Formula; Theory; Computed minimum direct energy gap [eV]; measured
orthorhombic gadolinium aluminate; HSE06; 6.83; optical gap 7.08 eV (host exciton energy)